DFT results

Crystal; Symmetry; Case; experimental value; Method; Remark; Result
Ge4NiZr; #123; biaxial ε_∥ = -2%, (001) plane; -; AM05; -; density of electronic states g(E) within roughly 0.2 eV on either side of the Fermi level 0.410 states/eV per atom
In3Sn; P63/mmc; -; -; PBEsol; doubtful; density of electronic states g(E) within roughly 0.2 eV on either side of the Fermi level 0.467 states/eV per atom
RhSbTa5V; #25; -; -; r2SCAN; -; "density of electronic states g(E) within roughly 0.2 eV on either side of the Fermi level 0.944 states/eV per atom; spin polarisation of the electronic states near the Fermi level 18.69 %; G_Hill 85.32 GPa; Hill-averaged Young's modulus 224.5 GPa; largest on-site spin moment 1.220 Bohr magnetons; Poisson's ratio (Hill) 0.316"
HfPd2In; P4/mmm; -0.8% biaxial strain in the (001) plane; -; r2SCAN; -; "density of electronic states g(E) within roughly 0.2 eV on either side of the Fermi level 0.459 states/eV per atom; mean Fermi velocity ⟨v_F⟩ 4.535 10⁵ m/s; total energy per atom referenced to zero strain 1.447 meV/atom; average in-plane normal stress (+ tensile, − compressive) -1.442 GPa"
SnGe3; R3m; at 0.5 GPa; -; optB88-vdW; -; density of electronic states g(E) within roughly 0.2 eV on either side of the Fermi level 0.053 states/eV per atom
Co5Cr; #65; -; -; optB88-vdW; doubtful; "density of electronic states g(E) within roughly 0.2 eV on either side of the Fermi level 1.388 states/eV per atom; spin polarisation of the electronic states near the Fermi level -27.73 %; largest on-site spin moment 1.355 Bohr magnetons"
Hf2N; #141; -; -; MS-PBEl; -; density of electronic states g(E) within roughly 0.2 eV on either side of the Fermi level 0.418 states/eV per atom
Zr3Pd2NiAl3; P-62m; +1% uniaxial strain along [11-20]; -; TPSS; -; density of electronic states g(E) within roughly 0.2 eV on either side of the Fermi level 0.485 states/eV per atom
rhombohedral LaFeO3; R-3c; -2% uniaxial strain along [11-20]; unstrained LaFeO3 (orthorhombic perovskite, Pnma): ordered moment = 4.6 μB (for Fe); PBEsol; -; "density of electronic states g(E) within roughly 0.2 eV on either side of the Fermi level 0.531 states/eV per atom; spin polarisation of the electronic states near the Fermi level -61.07 %; largest on-site spin moment 2.389 Bohr magnetons"
Al2Ba3In4; #12; -; -; HSEsol; -; density of electronic states g(E) within roughly 0.2 eV on either side of the Fermi level 0.377 states/eV per atom
Hf3Ta5; #123; -; -; r2SCAN; -; density of electronic states g(E) within roughly 0.2 eV on either side of the Fermi level 1.373 states/eV per atom
D022 Al3Nb; -; biaxial ε_∥ = -1%, (110) plane; -; HSE06; -; "density of electronic states g(E) within roughly 0.2 eV on either side of the Fermi level 0.115 states/eV per atom; total energy per atom referenced to zero strain 3.557 meV/atom; average in-plane normal stress (+ tensile, − compressive) -3.704 GPa"
As3SSc4; #65; with the lattice vectors of Sc4P3S; -; HSE06; -; density of electronic states g(E) within roughly 0.2 eV on either side of the Fermi level 0.174 states/eV per atom
Pd3S; Cmcm; -1% biaxial strain in the (010) plane; -; r2SCAN-L; -; density of electronic states g(E) within roughly 0.2 eV on either side of the Fermi level 0.370 states/eV per atom
BaPd2Sb2Zr; #164; -; -; WC; -; density of electronic states g(E) within roughly 0.2 eV on either side of the Fermi level 0.489 states/eV per atom
Cu3NaS2; #166; -; -; PBEsol; -; density of electronic states g(E) within roughly 0.2 eV on either side of the Fermi level 0.100 states/eV per atom
PdTe5; #12; biaxial ε_∥ = -1%, (001) plane; -; PBEsol; doubtful: it relaxed to a cell whose proportions differ from the given one's by over 8%; "density of electronic states g(E) within roughly 0.2 eV on either side of the Fermi level 0.314 states/eV per atom; total energy per atom referenced to zero strain 1.305 meV/atom; average in-plane normal stress (+ tensile, − compressive) -0.672 GPa"
AgNi3SbSn2; #8; under 16 GPa pressure; -; PBEsol; -; density of electronic states g(E) within roughly 0.2 eV on either side of the Fermi level 0.399 states/eV per atom
Ni4PtAl3; P4/mmm; -; -; WC; -; density of electronic states g(E) within roughly 0.2 eV on either side of the Fermi level 0.435 states/eV per atom
CNNb2W2; #156; -; -; HSE06; -; density of electronic states g(E) within roughly 0.2 eV on either side of the Fermi level 0.366 states/eV per atom
CaSc2TiP4; P2/m; -; -; r2SCAN; -; density of electronic states g(E) within roughly 0.2 eV on either side of the Fermi level 0.153 states/eV per atom
Cu3Se4Tl2; #69; -; -; HSE06; -; density of electronic states g(E) within roughly 0.2 eV on either side of the Fermi level 0.451 states/eV per atom
IrPt5; #12; -; -; r2SCAN; -; density of electronic states g(E) within roughly 0.2 eV on either side of the Fermi level 1.488 states/eV per atom
AlBa3GaSn2; #44; -; -; HSE06; -; "density of electronic states g(E) within roughly 0.2 eV on either side of the Fermi level 0.285 states/eV per atom; G_Hill 22.65 GPa; Hill-averaged Young's modulus 55.33 GPa; Poisson's ratio (Hill) 0.221; v_L (polycrystal) 3.564 km/s; transverse wave speed c_T in a polycrystalline solid 2.132 km/s"